Simulation summary

According to DFT (PBEsol), BeRbK3As2 (#160) has a V/N of 34.4 Å3/atom.

According to DFT (PBEsol), ZrCu2 (Cmcm) has a D(E) averaged from about 0.2 eV below to about 0.2 eV above E_F of 0.981 states/eV per atom.

At the SCAN+rVV10 level, Sb3Se2 (#139) shows a heat of formation of 0.18 eV atom⁻¹.

At the DFT (PBEsol) level, NaPN2 (#122) (in the CuPN2 lattice) (remark: without LO-TO splitting) shows a highest phonon wavenumber at q = 0 (without LO–TO splitting) of 1202 cm-1.

According to DFT (PBEsol), AgZn (#166) has a D(E) averaged from about 0.2 eV below to about 0.2 eV above E_F of 0.279 states/eV per atom, a mean carrier speed at the Fermi energy of 11.95 10⁵ m/s, a Drude plasma energy ħω_p averaged over directions of 8.866 eV, a Drude plasma frequency for light polarized in the basal plane of 8.570 eV, a Drude plasma energy ħω_p along the c axis of 9.429 eV and an orientationally averaged ρλ figure of merit of 8.462 10⁻¹⁶ Ω m².

At the HSE03 level, CaPtGeSi2 (I4mm) shows a D(E) averaged from about 0.2 eV below to about 0.2 eV above E_F of 0.246 states/eV per atom.

At the r2SCAN+D3(BJ) level, 2H-SnS2 (#164) ([1-100] axis strained uniaxially by -1%) (remark: without LO-TO splitting) shows a highest phonon wavenumber at q = 0 (without LO–TO splitting) of 349 cm-1. When unstrained SnS2 (P-3m1) is measured, the highest zone-centre phonon is 339 cm⁻¹ (single crystal, room-temperature far-infrared reflectivity).

According to DFT (r2SCAN), delafossite CoPdO2 (-1.6% equibiaxial strain in (10-10)) has a lattice parameter a of 2.843 angstrom, a unit-cell parameter c of 17.47 angstrom, a calculated density of 8.162 g/cm^3, a mean nearest-neighbour (NN) spacing of 1.900 angstrom, a minimum first-shell distance around O of 1.877 angstrom and a longest O–X distance (X = first-shell neighbor) of 1.971 angstrom. As measured, unstrained CoPdO2 (delafossite 3R, R-3m) has a = 2.831, c = 17.746 Å (hexagonal setting, powder X-ray diffraction).

According to optB88-vdW, BaCa2SeO6 (R-3) (+2% biaxial strain in the (0001) plane) has a V/N of 15.3 Å3/atom.

At the hybrid DFT (HSE06) level, LiAgO2 (C2/c) shows a computed energy gap of 2.57 eV.

At the hybrid DFT (HSE06) level, Al3InP2As2 (#160) (-1% equibiaxial strain in (0001)) shows a computed energy gap of 1.89 eV.

At the hybrid DFT (HSE06) level, CuBO2 (I-42d) shows a computed energy gap of 2.90 eV.

According to DFT (PBEsol), AgSr2LiP2 (#187) (remark: without LO-TO splitting) has a highest phonon wavenumber at q = 0 (without LO–TO splitting) of 407 cm-1.

According to N12, Ba2CN2Cl2 (#12) has an elastic-constant Debye temperature T_D of 218.8 K.

At the DFT (PBEsol) level, GaTlCu2S4 (#82) shows a stiffness matrix element C44 of 40.60 GPa, an isotropic Poisson ratio (VRH) of 0.332, a v_L (polycrystal) of 4.559 km s⁻¹, a v_t (polycrystal) of 2.285 km s⁻¹ and an elastic-constant Debye temperature T_D of 281.4 K.

At the PET-MAD-S 1.6 (machine-learned potential) level, Cd2Ca3 (#164) shows a compression modulus of 27 GPa.

According to AM05, KInO2 (P63/mmc) (remark: doubtful: it includes the strain energy of another functional's geometry) has a heat of formation of -1.53 eV atom⁻¹.

According to DFT (r2SCAN), GaNiW4C2 (#187) has a calculated density of 14.31 g/cm^3, a mean nearest-neighbour (NN) spacing of 2.253 angstrom, a lattice parameter a of 3.060 angstrom, a unit-cell parameter c of 12.71 angstrom and a ⟨d_NN⟩ (W site, 3-fold coordination) of 2.109 angstrom.

At the DFT (PBEsol) level, ZnBaAsF (#129) shows a V/N of 20.7 Å3/atom.

According to DFT-LDA, AlCu3S4 (#121) has a V/N of 17.0 Å3/atom.

At the DFT-LDA level, S (#67) shows a V/N of 22.0 Å3/atom. When S (Fddd) is measured, the volume is 25.76 Å³/atom (298 K, diffraction).

According to PET-OMAD-S (machine-learned potential), YScN2 (Cmmm) has a V/N of 12.8 Å3/atom.

At the MACE-MPA-0 (machine-learned potential) level, AgCrSe4 (#10) shows a shear modulus (VRH average) of 18.65 GPa, a Young's modulus (Voigt–Reuss–Hill average) of 46.73 GPa, a highest Gamma-point phonon wavenumber of the calculated cell of 213.7 cm-1, an isotropic Poisson ratio (VRH) of 0.253, a v_L (polycrystal) of 3.189 km s⁻¹ and a v_t (polycrystal) of 1.833 km s⁻¹.

At the vdW-DF2 level, ZrSiO4 (I41/amd) (-1% biaxial strain in the (110) plane) shows a computed energy gap of 4.59 eV. As measured, unstrained ZrSiO4 (body-centred tetragonal, I41/amd) has a band gap of 6.5 eV (approximate experimental value).

According to PBEsol+DMFT, TaRuFeZn (Imm2) has a largest long-lived d-shell local moment in the paramagnetic state of 0.634 Bohr magnetons, a largest instantaneous d-shell magnetic moment of 1.808 Bohr magnetons and a quasiparticle mass renormalization of 1.506.

At the SevenNet-l3i5 (machine-learned potential) level, AuNO3 (#167) shows a V/N of 15.4 Å3/atom.

At the DFT (PBEsol) level, In3Ir2Zr3 (#189) shows a stiffness matrix element C33 of 166.5 GPa, a stiffness matrix element C44 of 80.89 GPa, an isotropic Poisson ratio (VRH) of 0.306, a v_L (polycrystal) of 4.569 km s⁻¹, a v_t (polycrystal) of 2.414 km s⁻¹ and an elastic-constant Debye temperature T_D of 297.5 K.

According to DFT (PBEsol), ScRbTe2 (#164) (remark: doubtful) has a low-frequency dielectric constant of 16.6.

According to PET-OMat-S (machine-learned potential), ordered Cd0.6Hg0.4S (#119) has a lowest q = 0 optical phonon frequency ν_opt (minus sign if imaginary) of 26.80 cm-1.

At the PET-OMAD-S (machine-learned potential) level, Ba2Ge3Si (P-6m2) shows a heat of formation of -0.49 eV atom⁻¹.

According to r2SCAN+rVV10, Mo2AgLaO8 (#82) has a heat of formation of -2.38 eV atom⁻¹.

At the DD-r2SCANH level, SiO2 (C2221) (+3.6% shear strain between [100] and [010]) shows a computed min. direct gap of 10.56 eV. Measurements on unstrained SiO2 (P42/mnm) find an optical gap of 8.75 eV (single crystal, 290 K, optical absorption threshold).